First-principles data

When kotulskite (PdTe) is calculated with HISS (remark: without LO-TO splitting), the highest optical phonon frequency at Γ is 183 cm^-1.
When cubic antiperovskite Ca3PbO is calculated with PBEsol, the atomic volume is 22 Å3/atom. Experimentally, it has a volume of 22.77 Å³/atom (diffraction).
When 9R-BaRuO3 in R-3m (uniaxial strain ∥ [0001]: -1.6%) is calculated with r2SCAN+SOC, the calculated band gap Eg is 0.0 eV.
We ran HSE06 on Hf3Pt2SSe9 in P3m1 and found that its calculated min. direct gap is 1.637 eV.
When TiSnPt2Se8 in P2/m is calculated with optB88-vdW, the calculated band gap Eg is 0.0 eV.
When B3 MgO is calculated with PET-OMAD-S (machine-learned potential), the atomic volume is 12 Å3/atom. When MgO (Fm-3m) is measured, the volume is 9.35 Å³/atom (300 K, diffraction).
When TiV2Co6Sn3 in Immm is calculated with LDA, the DOS near EF (about ±0.4 eV) is 1.143 states/eV per atom, the spin polarisation near the Fermi level is 2.64 % and the maximum site-projected spin moment is 0.894 μ_B.
We ran MACE-MPA-0 (machine-learned potential) on CsKO2Cl in Cm and found that its max. Γ phonon freq. (computed cell) is 1142 cm^-1.
When SrMo2O4 in I41/amd is calculated with r2SCAN0, the atomic volume is 13 Å3/atom.
We ran MACE-MPA-0 (machine-learned potential) on Mg3ScGaO6 in R3m and found that its atomic volume is 12 Å3/atom.
We ran PBEsol on Ba2CuNiGe6 in Amm2 (at 2 GPa) and found that its DOS near EF (about ±0.2 eV) is 0.321 states/eV per atom.
When Ti2CuAg3 in P-6m2 (+0.75% (11-20) biaxial strain) is calculated with vdW-DF-cx, the DOS near EF (about ±0.2 eV) is 0.761 states/eV per atom, the elastic strain energy is 1.511 meV/atom and the mean biaxial stress (tension positive) is 1.801 GPa.
When NbRu2Al in Fm-3m is calculated with vdW-DF3-opt1, the DOS near EF (about ±0.2 eV) is 0.080 states/eV per atom.
When RuGe2 in C2/m is calculated with PET-MAD-S 1.6 (machine-learned potential), the atomic volume is 16 Å3/atom.
We ran PBEsol on Ba2CoSi in R3m and found that its atomic volume is 32 Å3/atom.
When Ba4SrN2S2 in C2/m is calculated with HSE06, the transverse sound velocity vt of the polycrystalline aggregate is 1.865 km/s and the elastic Debye temperature θD is 202.2 K.